Simulation summary

We ran PET-OMat-S (machine-learned potential) on orthorhombic CdSi (Cmcm, #63) and found that its formation energy is 0.3 eV/atom.

We ran HSE06 on PbGe7 (Pmm2) and found that its formation energy is 0.1 eV/atom.

When trigonal Al2La2NiPd3 (P3m1, #156) is calculated with PBEsol, the formation energy is -0.8 eV/atom.

We ran OFR2 on orthorhombic Hf2MoN2Ti (Amm2, #38) and found that its formation energy is -1.2 eV/atom.

When NiCuSn4 (P4/mmm) is calculated with SevenNet-0 (machine-learned potential), the formation energy is -0.1 eV/atom.

When hexagonal BCa3O3Sb (P63/mmc, #194) is calculated with r²SCAN, the formation energy is -2.6 eV/atom.

When RhPt5 (Cmmm) is calculated with r²SCAN, the formation energy is 0.0 eV/atom.

We ran rSCAN on trigonal IrKTe2 (P-3m1, #164) (remark: doubtful: it includes the strain energy of another functional's geometry) and found that its formation energy is -0.6 eV/atom.

When tetragonal Bi3PdZr2 (P-4m2, #115) is calculated with PET-MAD-S 1.6 (machine-learned potential), the formation energy is -0.4 eV/atom.

When SrZn2Cl5F (Cm) is calculated with r²SCAN, the formation energy is -2.0 eV/atom.

We ran HSE06 on monoclinic Al2InN6Y3 (C2/m, #12) and found that its formation energy is -1.1 eV/atom.

We ran RPA@r2SCAN on trigonal CaH6LaNa (P3, #143) and found that its formation energy is -0.5 eV/atom.

We ran SCAN+rVV10 on triclinic Ag2BeHfSeTe3 (P1, #1) (remark: doubtful: it includes the strain energy of another functional's geometry) and found that its formation energy is -0.4 eV/atom.

When Ti3InN (Pm-3m) is calculated with LDA (remark: doubtful: it includes the strain energy of another functional's geometry), the formation energy is -1.1 eV/atom.

When monoclinic AgInMg2Se4 (Cm, #8) is calculated with HSE06, the formation energy is -1.0 eV/atom.

We ran PET-MAD-S 1.6 (machine-learned potential) on trigonal Fr6SSeTe2 (P3, #143) and found that its formation energy is -1.1 eV/atom.

We ran WC on orthorhombic BiCoSe (Pmn21, #31) (remark: doubtful: it includes the strain energy of another functional's geometry) and found that its formation energy is -0.2 eV/atom.

We ran revTPSS on MgYScPt2 (I-4m2) (remark: doubtful: it includes the strain energy of another functional's geometry) and found that its formation energy is -0.8 eV/atom.

When tetragonal AgLa2 (P4/mmm, #123) is calculated with r2SCAN+D3(BJ), the formation energy is -0.2 eV/atom.

We ran PBEsol on monoclinic Be2MgS3 (Cc, #9) and found that its formation energy is -1.2 eV/atom.

We ran r²SCAN on rhombohedral As3In4Sb (R3m, #160) and found that its formation energy is -0.3 eV/atom.

When orthorhombic Cu2Na4PSb (Amm2, #38) is calculated with PBEsol, the formation energy is -0.3 eV/atom.

We ran PBEsol on hexagonal GaPt2Sc (P63/mmc, #194) and found that its formation energy is -1.0 eV/atom.

We ran r²SCAN on Mg4ZnCu3 (P4/mmm) and found that its formation energy is -0.1 eV/atom.

We ran rMS-RPBEl on monoclinic Pb5SSeTe3 (Cm, #8) and found that its formation energy is -0.4 eV/atom.

We ran PET-MAD-S 1.6 (machine-learned potential) on rhombohedral C3TaTi5 (R3, #146) and found that its formation energy is -0.8 eV/atom.

When monoclinic Hg6SSeTe4 (C2, #5) is calculated with PBEsol, the formation energy is -0.1 eV/atom.

We ran r2SCAN+D3(BJ) on orthorhombic Cl4CsK3 (Cmmm, #65) and found that its formation energy is -2.3 eV/atom.

When cubic Ag2AuIn (F-43m, #216) is calculated with r²SCAN, the formation energy is -0.1 eV/atom.

When tetragonal ClO4Rb (I-42m, #121) is calculated with LDA, the formation energy is -1.0 eV/atom. In experiments on ClO4Rb (Pnma), the formation enthalpy is -437 kJ/mol (at 298 K).

We ran PBEsol on monoclinic Ag3AuCsP2Rb (Cm, #8) and found that its formation energy is -0.2 eV/atom.

We ran r²SCAN on tetragonal As4CdPb2Zn (I-4, #82) and found that its formation energy is -0.1 eV/atom.